Benchmark for C16H12NiO12 (P-1)

### Volume
| source | value | notes |
|---|---|---|
| expt. | 9.52 Å³/atom | 298 K, diffraction |
| r2SCAN+rVV10 | 8.87 Å³/atom | calculated |